DFT results

In3GaAs4 (space group R3m), +3.6% uniaxial strain along [0001] by PBE => a 4.274 angstrom, cell length c 43.68 angstrom, crystal density 5.147 g/cm3, mean nearest-neighbour distance 2.626 angstrom, shortest center-to-vertex distance in the Ga coordination polyhedron 2.544 angstrom, longest Ga bond length in the first coordination shell 2.596 angstrom
TiO2 (space group P6222), at 6 GPa by PBE => a 5.571 angstrom, cell length c 6.259 angstrom, crystal density 2.365 g/cm3, mean nearest-neighbour distance 1.794 angstrom; vs experiment: TiO2 (phase not stated) at ambient pressure: density 4.25 g/cm³ (theoretical density)
orthorhombic Ti3Sn by PBE => a 5.772 angstrom, unit cell dimension b 10.50 angstrom, cell length c 4.746 angstrom, crystal density 6.056 g/cm3, mean nearest-neighbour distance 2.835 angstrom, shortest center-to-vertex distance in the Ti coordination polyhedron 2.785 angstrom; vs experiment: a = 5.87, b = 10.37, c = 4.76 Å (93 K, powder X-ray diffraction, on the paper's own axes); Ti3Sn (P63/mmc): density 6 g/cm³
RuNbO4 (space group Cmmm, #65), (100)-plane biaxial strain: +0.8% by PBEsol => a 6.460 angstrom, unit cell dimension b 6.643 angstrom, cell length c 3.107 angstrom, crystal density 6.426 g/cm3, mean nearest-neighbour distance 1.999 angstrom, shortest center-to-vertex distance in the Ru coordination polyhedron 1.989 angstrom
HfGeSi2O8 (space group P3m1), at 4.5 GPa by r²SCAN => a 5.484 angstrom, cell length c 9.211 angstrom, crystal density 3.013 g/cm3, mean nearest-neighbour distance 1.635 angstrom, shortest center-to-vertex distance in the O coordination polyhedron 1.585 angstrom, longest O bond length in the first coordination shell 1.920 angstrom
Na3Li2CoO4 (space group Pmn21) by PBE+U => a 7.591 angstrom, unit cell dimension b 5.449 angstrom, cell length c 5.781 angstrom
stishovite (SiO2) (space group P42/mnm), -1.2% uniaxial strain along [110] by PBEsol => a 4.167 angstrom, cell length c 2.693 angstrom, crystal density 4.268 g/cm3, mean nearest-neighbour distance 1.769 angstrom, shortest center-to-vertex distance in the Si coordination polyhedron 1.765 angstrom, longest Si bond length in the first coordination shell 1.810 angstrom; vs experiment: unstrained SiO2 (stishovite, P42/mnm): a = 4.178 Å (296 K, X-ray diffraction), density 4.28 g/cm³ (298 K, crystallographic)
BaSrAl7Ge (space group P4mm) by PBE => a 4.571 angstrom, cell length c 11.01 angstrom, crystal density 3.511 g/cm3, mean nearest-neighbour distance 2.826 angstrom, shortest center-to-vertex distance in the Sr coordination polyhedron 3.476 angstrom, longest Sr bond length in the first coordination shell 3.540 angstrom
HfWO5 (space group Pmn21), +2% biaxial strain in the (100) plane by r²SCAN => a 3.788 angstrom, unit cell dimension b 4.004 angstrom, cell length c 13.47 angstrom, crystal density 7.189 g/cm3, mean nearest-neighbour distance 1.899 angstrom, shortest center-to-vertex distance in the Hf coordination polyhedron 1.999 angstrom
AgCuAs2S2 (space group Pmn21), -2% biaxial strain in the (010) plane by PBE => a 3.815 angstrom, unit cell dimension b 12.09 angstrom, cell length c 5.591 angstrom, crystal density 4.964 g/cm3, mean nearest-neighbour distance 2.322 angstrom, shortest center-to-vertex distance in the Cu coordination polyhedron 2.308 angstrom
LaLuAl2O6 (space group I-42m, #121), at a pressure of 1.5 GPa by r²SCAN => a 5.243 angstrom, cell length c 7.516 angstrom, crystal density 7.457 g/cm3, mean nearest-neighbour distance 1.987 angstrom
L10 PdZn (space group P4/mmm), +0.8% uniaxial strain along [001] by PBEsol => a 2.842 angstrom, cell length c 3.399 angstrom, crystal density 10.39 g/cm3, mean nearest-neighbour distance 2.632 angstrom, shortest center-to-vertex distance in the Pd coordination polyhedron 2.632 angstrom, longest Pd bond length in the first coordination shell 2.842 angstrom; vs experiment: unstrained PdZn (P4/mmm): a = 2.899, c = 3.346 Å (diffraction)